rutile WO2 [P42/mnm], (100) surface, 15.0 Å film / WC (remark: doubtful: it includes the strain energy of another functional's geometry) / surface energy: 1.64 J/m²
fcc Co(110) slab, t_film = 8.7 Å / SevenNet-0 (machine-learned potential) / surface energy: 2.25 J/m² [observed: Co (Fm-3m): mean surface energy = 1.95 J/m² (solid-vapour, near melting point)]
MoNbSe2Te2 [P-6m2], Ta_{Mo} center, substitution level 1/4 / rev-vdW-DF2 / lattice constant a: 3.505 Å / lattice constant c: 13.30 Å / mean distance from the doped site to its 6 nearest neighbours: 2.775 Å / change in volume per atom: 1.068 %
Na2BaS2 [P-3m1] / r2SCAN meta-GGA / volume: 27.0 Å³ per atom
TiCrH [Amm2], (010) surface, 4.8 Å film / DFT (PBE) (remark: doubtful) / work function: 3.90 eV
Al2SbP [P-4m2] / GW (G0W0@PBE) / theoretical band gap: 1.14 eV
Cu2GeSe3 [Cc], (010) surface, 17.9 Å film / r2SCAN meta-GGA / electron affinity: 4.65 eV
B33 NiZr / DFT (PBE) / volume: 16.8 Å³ per atom [observed: volume = 16.65 Å³/atom (diffraction)]
Si3Ge3N8 [Pm] / DFT (PBEsol) / formation energy: -0.67 eV per atom
Cd4PbS5(010) slab [C2/m], t_film = 5.8 Å / r2SCAN meta-GGA / ionization potential: 4.89 eV
rock salt LaS [Fm-3m] / DFT (PBEsol) / formation energy: -2.25 eV per atom [observed: formation enthalpy = -456 kJ/mol (298 K)]
hexagonal WC [P-6m2], neutral B interstitial, under -1.5% of biaxial strain in the (0001) plane, 36-atom cell, from the pure elements / PET-OMAD-S (machine-learned potential) / formation energy: 2.15 eV
Zn5S3SeTe [Imm2] / PET-OMAD-S+D3(BJ) (machine-learned potential) / lowest optical phonon at the zone centre (negative if imaginary): 47.18 cm⁻¹
Al8C3Si3 [Cm] / PET-MAD-S 1.6 (machine-learned potential) / formation energy: 0.12 eV per atom
HfGeTe4 [Cmc21], (110) surface, 7.7 Å film / r2SCAN meta-GGA (remark: doubtful: it includes the strain energy of another functional's geometry) / surface energy: 0.56 J/m²
TiSiC2(11-20) slab [R3m], t_film = 4.8 Å / PET-MAD-S 1.6+D3(BJ) (machine-learned potential) / surface energy: 2.42 J/m²